Within PBEsol, YNi2B2C [I4/mmm] is found to have a DOS near E_F (about ±0.2 eV) of 0.478 states/eV per atom.

SnMoS4 [P-6m2] (on the lattice of TiMoS4) was studied in LDA, where its DOS near E_F (about ±0.2 eV) equals 0.201 states/eV per atom.

Within LDA, TiNbN2 [No. 187] (at the lattice parameters of HfNbN2) is found to have a DOS near E_F (about ±0.2 eV) of 0.530 states/eV per atom and an average electron speed at the Fermi level of 3.187 10⁵ m/s.

Within LAK, NbN [Fm-3m] is found to have a DOS near E_F (about ±0.2 eV) of 0.474 states/eV per atom and an average electron speed at the Fermi level of 8.449 10⁵ m/s.

Ba2BiNbO6 [No. 123] was studied in MS2, where its DOS near E_F (about ±0.2 eV) equals 0.120 states/eV per atom.

Experiment gives unstrained LaCo2P2 (tetragonal ThCr2Si2-type, I4/mmm) an ordered moment of 0.44 μB (for Co, neutron powder diffraction). Within PBE, LaCo2P2 [I4/mmm] (on the lattice of LaRu2P2) is found to have a DOS near E_F (about ±0.2 eV) of 0.586 states/eV per atom, a degree of spin polarisation around E_F of 4.16 % and a largest single-site spin moment (m_max) of 0.818 μB.

Within PBE, AgCu5Al2 [No. 166] is found to have a DOS near E_F (about ±0.2 eV) of 0.269 states/eV per atom.

Experiment gives unstrained CrN (NaCl type) an ordered moment of 2.4 μB (for Cr, low temperature, neutron diffraction). chromium(III) nitride [No. 194] (at the lattice parameters of MoN) was studied in PBEsol, where its DOS near E_F (about ±0.2 eV) equals 0.985 states/eV per atom, its degree of spin polarisation around E_F equals 5.39 % and its largest single-site spin moment (m_max) equals 0.238 μB.

Within r2SCAN, CoAg [No. 187] (uniaxial strain ε = -3% along [11-20]) is found to have a DOS near E_F (about ±0.2 eV) of 0.477 states/eV per atom, an average electron speed at the Fermi level of 5.733 10⁵ m/s, a degree of spin polarisation around E_F of -46.28 % and a largest single-site spin moment (m_max) of 2.003 μB.

Sc3CoC4 [No. 71] (uniaxial strain ε = -1% along [100]) was studied in PBEsol, where its DOS near E_F (about ±0.2 eV) equals 0.385 states/eV per atom, its strain energy per atom equals 0.943 meV/atom and its uniaxial stress σ (positive in tension) equals -2.582 GPa.

WCrSiN [No. 25] (at the lattice parameters of WMoSiN) was studied in LDA, where its DOS near E_F (about ±0.2 eV) equals 0.628 states/eV per atom, its average electron speed at the Fermi level equals 2.442 10⁵ m/s, its degree of spin polarisation around E_F equals -12.53 % and its largest single-site spin moment (m_max) equals 0.199 μB.

TiMoC [No. 156] was studied in rev-vdW-DF2, where its DOS near E_F (about ±0.2 eV) equals 0.623 states/eV per atom and its average electron speed at the Fermi level equals 2.066 10⁵ m/s.

Within PBE, AuAl2Bi2 [No. 15] (uniaxial strain ε = -0.5% along [001]) is found to have a DOS near E_F (about ±0.2 eV) of 0.341 states/eV per atom.

Within PBE, Ni3Pt [Fm-3m] is found to have a DOS near E_F (about ±0.2 eV) of 1.659 states/eV per atom, an average electron speed at the Fermi level of 2.298 10⁵ m/s, a degree of spin polarisation around E_F of -48.29 % and a largest single-site spin moment (m_max) of 0.605 μB.

half-Heusler MgCuSb (+0.75% (001) biaxial strain) was studied in r2SCAN, where its DOS near E_F (about ±0.2 eV) equals 0.098 states/eV per atom.

Ta2WCrN2 [No. 99] was studied in PBEsol, where its DOS near E_F (about ±0.2 eV) equals 0.272 states/eV per atom.